DFT-r2SCAN run on AlGeVO6 [C2] finished: volume per atom = 18.0 Å³/atom
r2SCAN+U run on trirutile Cr2TeO6 finished: volume per atom = 10.4 Å³/atom [lab value: volume 10.35 Å³/atom (diffraction)]
DFT-PBEsol run on Li2IrIn [F-43m] finished: volume per atom = 15.1 Å³/atom [lab value: Li2IrIn (Fm-3m): volume 17.01 Å³/atom (diffraction)]
DFT-r2SCAN run on PtRh2CaB2 [Cmmm] finished: volume per atom = 13.3 Å³/atom
DFT-r2SCAN run on PdNbGe [Pnma] finished: volume per atom = 15.9 Å³/atom
r2SCAN+U run on CrLiNa2F6 [Fm-3m] finished: volume per atom = 11.3 Å³/atom
DFT-r2SCAN run on BaAlGeH [P3m1] finished: volume per atom = 21.5 Å³/atom [lab value: volume 21.32 Å³/atom (300 K, diffraction)]
optB86b-vdW run on SrKSF [P4/mmm] finished: volume per atom = 24.7 Å³/atom
DFT-HSE06 run on GaAgSe2 [P-4m2] finished: volume per atom = 25.1 Å³/atom [lab value: GaAgSe2 (I-42d): volume 24.42 Å³/atom (diffraction)]
r2SCAN+rVV10 run on Hg3I2Br [I4/mmm] finished: volume per atom = 33.5 Å³/atom
DFT-r2SCAN run on IrRh2CoS6 [R-3] finished: volume per atom = 16.9 Å³/atom
DFT-r2SCAN run on AuRa3 [Immm] finished: volume per atom = 60.0 Å³/atom
DFT-r2SCAN run on rock-salt CsF [Fm-3m] finished: volume per atom = 27.1 Å³/atom [lab value: volume 27.11 Å³/atom (diffraction)]
DFT-PBE run on TlSbS2 [R-3m] finished: volume per atom = 26.5 Å³/atom [lab value: TlSbS2 (P-1): volume 26.66 Å³/atom (diffraction)]
DFT-HSE06 run on SnInSbO6 [P312] finished: volume per atom = 11.8 Å³/atom
r2SCAN+rVV10 run on Rb2Mo2O7 [P21/c] finished: volume per atom = 15.1 Å³/atom [lab value: Rb2Mo2O7 (Ama2): volume 17.76 Å³/atom (293 K, diffraction)]
DFT-r2SCAN run on LaRhH3 [Pm-3m] finished: volume per atom = 10.9 Å³/atom
DFT-r2SCAN run on SnSr2B6S12 [Cc] finished: volume per atom = 22.6 Å³/atom
DFT-r2SCAN run on C14 Ni3Ti2Si finished: volume per atom = 12.4 Å³/atom
DFT-r2SCAN run on BiRh2Dy [Fm-3m] finished: volume per atom = 19.0 Å³/atom
optB86b-vdW run on AlPS4 [P222] finished: volume per atom = 24.9 Å³/atom [lab value: volume 23.99 Å³/atom (diffraction)]
DFT-r2SCAN run on HgSnB2O6 [R-3] finished: volume per atom = 11.1 Å³/atom
BEEF-vdW run on Ca4Sr5C9S3 [P21] finished: volume per atom = 19.8 Å³/atom
DFT-r2SCAN run on PtLi2Si [P42/mmc] finished: volume per atom = 12.7 Å³/atom